Computed values

MACE-MPA-0 (machine-learned potential) gives AlB3P2As2 (P3m1) (remark: doubtful: it relaxed to a cell whose proportions differ from the given one's by over 8%) a VRH shear modulus G of 41.74 GPa, a polycrystalline Young's modulus (Hill) of 110.3 GPa, an elastic stiffness constant C<sub>11</sub> of 148.3 GPa, an elastic stiffness constant C<sub>12</sub> of 55.26 GPa, an elastic stiffness constant C<sub>13</sub> of 86.09 GPa and an elastic stiffness constant C<sub>33</sub> of 197.4 GPa.

PET-MAD-S 1.6 (machine-learned potential) predicts that Sc<sub>6</sub>AsS<sub>5</sub> (No. 12) has a VRH shear modulus G of 56.53 GPa, a polycrystalline Young's modulus (Hill) of 142.0 GPa, a Poisson's ratio ν<sub>H</sub> in the Hill approximation of 0.256, a polycrystalline longitudinal elastic wave velocity v<sub>l</sub> of 6.696 km/s, a transverse sound velocity v<sub>t</sub> of the polycrystalline aggregate of 3.833 km/s and an elastic Debye temperature θ<sub>D</sub> of 482.4 K.

r²SCAN gives Pb4SeS3 (Cmmm) a VRH shear modulus G of 31.44 GPa, a polycrystalline Young's modulus (Hill) of 79.50 GPa, a Poisson's ratio ν<sub>H</sub> in the Hill approximation of 0.264, a polycrystalline longitudinal elastic wave velocity v<sub>l</sub> of 3.590 km/s, a transverse sound velocity v<sub>t</sub> of the polycrystalline aggregate of 2.032 km/s and an elastic Debye temperature θ<sub>D</sub> of 223.2 K.

PET-OMat-S (machine-learned potential) gives Hf<sub>2</sub>ZrCN<sub>2</sub> (No. 71) a VRH shear modulus G of 154.8 GPa, a polycrystalline Young's modulus (Hill) of 382.5 GPa, a Poisson's ratio ν<sub>H</sub> in the Hill approximation of 0.236, a polycrystalline longitudinal elastic wave velocity v<sub>l</sub> of 6.338 km/s, a transverse sound velocity v<sub>t</sub> of the polycrystalline aggregate of 3.727 km/s and an elastic Debye temperature θ<sub>D</sub> of 535.3 K.

GGA-PBEsol gives Cu<sub>2</sub>Al<sub>2</sub>SSe<sub>3</sub> (No. 5) a VRH shear modulus G of 31.14 GPa, a polycrystalline Young's modulus (Hill) of 82.38 GPa and a Poisson's ratio ν<sub>H</sub> in the Hill approximation of 0.323.

PET-OMAD-S (machine-learned potential) predicts that the lanthanum copper rhodium germanide LaCuRhGe<sub>2</sub> (No. 119) has a VRH shear modulus G of 41.27 GPa, a polycrystalline Young's modulus (Hill) of 109.8 GPa, an elastic stiffness constant C<sub>11</sub> of 153.4 GPa, an elastic stiffness constant C<sub>12</sub> of 79.02 GPa, an elastic stiffness constant C<sub>13</sub> of 87.15 GPa and an elastic stiffness constant C<sub>33</sub> of 158.5 GPa.

PET-MAD-S 1.6 (machine-learned potential) predicts that the titanium copper silicide Ti<sub>3</sub>Cu<sub>4</sub>Si<sub>2</sub> (No. 189) has a VRH shear modulus G of 73.93 GPa, a polycrystalline Young's modulus (Hill) of 189.8 GPa, an elastic stiffness constant C<sub>11</sub> of 239.2 GPa, an elastic stiffness constant C<sub>12</sub> of 84.10 GPa, an elastic stiffness constant C<sub>13</sub> of 115.9 GPa and an elastic stiffness constant C<sub>33</sub> of 205.8 GPa.

PET-OMat-S (machine-learned potential) gives CuCo2Sn2 (Pmma) a VRH shear modulus G of 57.15 GPa, a polycrystalline Young's modulus (Hill) of 149.4 GPa and a Poisson's ratio ν<sub>H</sub> in the Hill approximation of 0.307.

SevenNet-0 (machine-learned potential) predicts that SnC5Si2 (I-4) has a VRH shear modulus G of 130.6 GPa, a polycrystalline Young's modulus (Hill) of 332.6 GPa, an elastic stiffness constant C<sub>11</sub> of 345.1 GPa, an elastic stiffness constant C<sub>12</sub> of 184.1 GPa, an elastic stiffness constant C<sub>13</sub> of 193.7 GPa and an elastic stiffness constant C<sub>33</sub> of 368.6 GPa.

PET-OMAD-S (machine-learned potential) predicts that the barium gold selenide Ba<sub>2</sub>AuSe (No. 63) has a VRH shear modulus G of 13.93 GPa, a polycrystalline Young's modulus (Hill) of 36.29 GPa, a Poisson's ratio ν<sub>H</sub> in the Hill approximation of 0.303, a polycrystalline longitudinal elastic wave velocity v<sub>l</sub> of 2.718 km/s, a transverse sound velocity v<sub>t</sub> of the polycrystalline aggregate of 1.445 km/s and an elastic Debye temperature θ<sub>D</sub> of 148.0 K.

GGA-PBEsol gives the calcium magnesium cadmium selenide CaMg<sub>2</sub>CdSe<sub>4</sub> (No. 139) a VRH shear modulus G of 35.67 GPa, a polycrystalline Young's modulus (Hill) of 89.91 GPa, an elastic stiffness constant C<sub>11</sub> of 119.2 GPa, an elastic stiffness constant C<sub>12</sub> of 30.33 GPa, an elastic stiffness constant C<sub>13</sub> of 35.21 GPa and an elastic stiffness constant C<sub>33</sub> of 123.0 GPa.

r²SCAN predicts that YbHCl (No. 129) has a VRH shear modulus G of 31.72 GPa, a polycrystalline Young's modulus (Hill) of 78.38 GPa, an elastic stiffness constant C<sub>11</sub> of 105.7 GPa, an elastic stiffness constant C<sub>12</sub> of 29.55 GPa, an elastic stiffness constant C<sub>13</sub> of 37.79 GPa and an elastic stiffness constant C<sub>33</sub> of 49.86 GPa.

PET-MAD-S 1.6 (machine-learned potential) predicts that YScCu2Ga2 (P-3m1) has a VRH shear modulus G of 50.82 GPa, a polycrystalline Young's modulus (Hill) of 127.2 GPa, an elastic stiffness constant C<sub>11</sub> of 181.0 GPa, an elastic stiffness constant C<sub>12</sub> of 58.17 GPa, an elastic stiffness constant C<sub>13</sub> of 45.38 GPa and an elastic stiffness constant C<sub>33</sub> of 123.6 GPa.

PET-OMat-S (machine-learned potential) gives the strontium manganese fluoride SrMn<sub>2</sub>F<sub>6</sub> (No. 162) a VRH shear modulus G of 23.37 GPa, a polycrystalline Young's modulus (Hill) of 62.06 GPa, an elastic stiffness constant C<sub>11</sub> of 96.25 GPa, an elastic stiffness constant C<sub>12</sub> of 52.71 GPa, an elastic stiffness constant C<sub>13</sub> of 47.55 GPa and an elastic stiffness constant C<sub>33</sub> of 65.58 GPa.

r²SCAN predicts that Ba2AgZn3Sb4 (P-4m2) has a VRH shear modulus G of 20.46 GPa, a polycrystalline Young's modulus (Hill) of 54.16 GPa, an elastic stiffness constant C<sub>11</sub> of 73.81 GPa, an elastic stiffness constant C<sub>12</sub> of 49.04 GPa, an elastic stiffness constant C<sub>13</sub> of 32.29 GPa and an elastic stiffness constant C<sub>33</sub> of 86.38 GPa.

PET-OMat-S (machine-learned potential) gives CoAg<sub>2</sub>Cu intermetallic (No. 25) a VRH shear modulus G of 31.51 GPa, a polycrystalline Young's modulus (Hill) of 86.47 GPa and a Poisson's ratio ν<sub>H</sub> in the Hill approximation of 0.372.

PET-OMat-S (machine-learned potential) gives CoPdNi<sub>5</sub> intermetallic (No. 160) a VRH shear modulus G of 86.00 GPa, a polycrystalline Young's modulus (Hill) of 225.1 GPa, an elastic stiffness constant C<sub>11</sub> of 336.8 GPa, an elastic stiffness constant C<sub>12</sub> of 139.5 GPa, an elastic stiffness constant C<sub>13</sub> of 114.5 GPa and an elastic stiffness constant C<sub>33</sub> of 355.8 GPa.

EAM (force field) predicts that Co<sub>2</sub>Ni<sub>5</sub>Pt<sub>3</sub>Cu<sub>6</sub> intermetallic (No. 1) has a VRH shear modulus G of 61.15 GPa, a polycrystalline Young's modulus (Hill) of 163.7 GPa, a maximum phonon frequency at Γ (simulation cell) of 289.8 cm-1, an energy of mixing ΔE<sub>mix</sub> (reference states: CoNi<sub>4</sub>Cu<sub>3</sub> and CoPt<sub>4</sub>Cu<sub>3</sub>, both in space group Cm) of -51.79 meV/atom, a Poisson's ratio ν<sub>H</sub> in the Hill approximation of 0.339 and a polycrystalline longitudinal elastic wave velocity v<sub>l</sub> of 4.512 km/s.

PET-MAD-S 1.6 (machine-learned potential) predicts that Mg<sub>4</sub>Se<sub>3</sub>S (No. 160) has a VRH shear modulus G of 7.42 GPa, a polycrystalline Young's modulus (Hill) of 20.83 GPa, an energy of mixing ΔE<sub>mix</sub> (reference states: MgSe and MgS, both in space group I-43m) of 0.437 meV/atom, a Poisson's ratio ν<sub>H</sub> in the Hill approximation of 0.404, a polycrystalline longitudinal elastic wave velocity v<sub>l</sub> of 4.407 km/s and a transverse sound velocity v<sub>t</sub> of the polycrystalline aggregate of 1.766 km/s.

PET-OMat-S (machine-learned potential) predicts that Hf2CoNi6 (C2/m) has a VRH shear modulus G of 81.15 GPa, a polycrystalline Young's modulus (Hill) of 212.9 GPa, a Poisson's ratio ν<sub>H</sub> in the Hill approximation of 0.312, a polycrystalline longitudinal elastic wave velocity v<sub>l</sub> of 5.145 km/s, a transverse sound velocity v<sub>t</sub> of the polycrystalline aggregate of 2.690 km/s and an elastic Debye temperature θ<sub>D</sub> of 384.6 K.

SevenNet-0+D3(BJ) (machine-learned potential) predicts that Al2Se2S3 (C2/m) has a VRH shear modulus G of 15.03 GPa, a polycrystalline Young's modulus (Hill) of 37.97 GPa, a maximum phonon frequency at Γ (simulation cell) of 440.2 cm-1 and a Poisson's ratio ν<sub>H</sub> in the Hill approximation of 0.263.

GGA-PBEsol predicts that CsBrF (I4/mmm) has a VRH shear modulus G of 7.84 GPa, a polycrystalline Young's modulus (Hill) of 20.78 GPa, an elastic stiffness constant C<sub>11</sub> of 25.49 GPa, an elastic stiffness constant C<sub>12</sub> of 13.47 GPa, an elastic stiffness constant C<sub>13</sub> of 13.11 GPa and an elastic stiffness constant C<sub>33</sub> of 57.07 GPa.

LDA gives RuCuAl intermetallic (No. 216) a VRH shear modulus G of 16.63 GPa, a polycrystalline Young's modulus (Hill) of 48.33 GPa, an elastic stiffness constant C<sub>11</sub> of 192.6 GPa, an elastic stiffness constant C<sub>12</sub> of 162.0 GPa and an elastic stiffness constant C<sub>44</sub> of 17.56 GPa.

PET-OMat-S (machine-learned potential) predicts that Mg2Ag2In (P4/mbm) has a VRH shear modulus G of 22.43 GPa, a polycrystalline Young's modulus (Hill) of 59.19 GPa, an elastic stiffness constant C<sub>11</sub> of 88.13 GPa, an elastic stiffness constant C<sub>12</sub> of 42.38 GPa, an elastic stiffness constant C<sub>13</sub> of 45.86 GPa and an elastic stiffness constant C<sub>33</sub> of 58.45 GPa.

rigid-ion Morse (force field) predicts that MgZnGeO<sub>4</sub> (No. 74) has a VRH shear modulus G of 87.95 GPa, a polycrystalline Young's modulus (Hill) of 226.3 GPa, a maximum phonon frequency at Γ (simulation cell) of 883.4 cm-1, an energy of mixing ΔE<sub>mix</sub> (reference states: Mg<sub>2</sub>GeO<sub>4</sub> and Zn<sub>2</sub>GeO<sub>4</sub>, both in space group Fd-3m) of 1.143 meV/atom, a Poisson's ratio ν<sub>H</sub> in the Hill approximation of 0.286 and a polycrystalline longitudinal elastic wave velocity v<sub>l</sub> of 7.473 km/s.

PET-OMat-S (machine-learned potential) predicts that VPd<sub>6</sub>Cu<sub>5</sub> intermetallic (No. 65) has a VRH shear modulus G of 54.00 GPa, a polycrystalline Young's modulus (Hill) of 145.3 GPa, a Poisson's ratio ν<sub>H</sub> in the Hill approximation of 0.345, a polycrystalline longitudinal elastic wave velocity v<sub>l</sub> of 4.747 km/s, a transverse sound velocity v<sub>t</sub> of the polycrystalline aggregate of 2.307 km/s and an elastic Debye temperature θ<sub>D</sub> of 322.2 K.

PET-OMat-S (machine-learned potential) predicts that AgLiMnAsTe<sub>4</sub> (No. 82) has a VRH shear modulus G of 6.34 GPa, a polycrystalline Young's modulus (Hill) of 17.79 GPa, a maximum phonon frequency at Γ (simulation cell) of 318.9 cm-1, a Poisson's ratio ν<sub>H</sub> in the Hill approximation of 0.402, a polycrystalline longitudinal elastic wave velocity v<sub>l</sub> of 2.796 km/s and a transverse sound velocity v<sub>t</sub> of the polycrystalline aggregate of 1.131 km/s.

SevenNet-0 (machine-learned potential) predicts that Hf2RuGe2 (P4/mbm) has a VRH shear modulus G of 38.00 GPa, a polycrystalline Young's modulus (Hill) of 106.2 GPa, an elastic stiffness constant C<sub>11</sub> of 219.2 GPa, an elastic stiffness constant C<sub>12</sub> of 194.3 GPa, an elastic stiffness constant C<sub>13</sub> of 135.3 GPa and an elastic stiffness constant C<sub>33</sub> of 205.4 GPa.

MACE-MPA-0 (machine-learned potential) gives the lanthanum yttrium arsenide LaY<sub>4</sub>As<sub>5</sub> (No. 12) a VRH shear modulus G of 47.69 GPa, a polycrystalline Young's modulus (Hill) of 117.3 GPa, a Poisson's ratio ν<sub>H</sub> in the Hill approximation of 0.230, a polycrystalline longitudinal elastic wave velocity v<sub>l</sub> of 4.936 km/s, a transverse sound velocity v<sub>t</sub> of the polycrystalline aggregate of 2.924 km/s and an elastic Debye temperature θ<sub>D</sub> of 326.0 K.

EAM (force field) predicts that FePd2Au (P4/mmm) has a VRH shear modulus G of 44.45 GPa, a polycrystalline Young's modulus (Hill) of 122.8 GPa, an elastic stiffness constant C<sub>11</sub> of 250.8 GPa, an elastic stiffness constant C<sub>12</sub> of 127.4 GPa, an elastic stiffness constant C<sub>13</sub> of 159.6 GPa and an elastic stiffness constant C<sub>33</sub> of 180.3 GPa.

PET-OMat-S (machine-learned potential) gives MnRhPtAl intermetallic (No. 216) (remark: doubtful: the cell is unstable against strain in DFT) a VRH shear modulus G of 32.63 GPa, a polycrystalline Young's modulus (Hill) of 92.25 GPa, an elastic stiffness constant C<sub>11</sub> of 179.4 GPa, an elastic stiffness constant C<sub>12</sub> of 177.2 GPa, an elastic stiffness constant C<sub>44</sub> of 103.6 GPa and a Poisson's ratio ν<sub>H</sub> in the Hill approximation of 0.414.

In experiments on PbS (Fm-3m), the shear modulus is 31.9 GPa (295 K, Voigt-Reuss-Hill average of measured elastic constants). In experiments on PbS (cubic, Fm-3m), the Young's modulus is 84 GPa (polycrystal, 293 K). LDA predicts that the lead sulfide PbS (No. 194) has a VRH shear modulus G of 27.56 GPa, a polycrystalline Young's modulus (Hill) of 72.09 GPa, an elastic stiffness constant C<sub>11</sub> of 79.35 GPa, an elastic stiffness constant C<sub>12</sub> of 45.02 GPa, an elastic stiffness constant C<sub>13</sub> of 51.58 GPa and an elastic stiffness constant C<sub>33</sub> of 122.3 GPa.